First-principles data

| Crystal | Space group | experiment | Method | Formation enthalpy [eV per atom] |
|---|---|---|---|---|
| HfPt$_5$Bi$_2$ | #139 | - | r²SCAN | -0.53 |
| LiFeO$_2$ | #227 | LiFeO2 (alloy, Fm-3m): formation enthalpy -750.7 kJ/mol (solution calorimetry) | r2SCAN+U | -1.92 |
| CsSe3S3 | P1 | - | r2SCAN+rVV10 | -0.36 |
| ordered Rb$_{1.5}$Li$_{0.5}$O | #12 | - | r²SCAN | -1.25 |
| Zr$_3$Nb$_2$Ga$_3$C | #193 | - | r²SCAN | -0.69 |
| Fe2ZrSi | Fm-3m | - | r²SCAN | -0.27 |
| KSiH3S | C2/m | - | HSE06 | -0.50 |
| HfZn | #166 | - | r²SCAN | -0.23 |
| Li$_2$La$_8$Si$_6$O$_{24}$(O$_2$) | #147 | - | r²SCAN | -3.35 |
| Sc$_2$Hf$_2$C$_3$Cl$_2$ | #164 | - | r²SCAN | -1.48 |
| Sc2HfTiIr4 | Immm | - | r²SCAN | -1.02 |
| CuAl2Sn2As5 | C2 | - | r²SCAN | -0.30 |
| TiTa6V12WS38 | P3 | - | r²SCAN | -1.13 |
| TlCrS$_2$ | #166 | - | r2SCAN+rVV10 | -0.84 |
| Cr$_2$ZrC$_6$Te$_4$ | #164 | - | r²SCAN | -0.28 |
| Cu$_2$AuV$_3$O$_{12}$ | #15 | - | r2SCAN+U | -1.48 |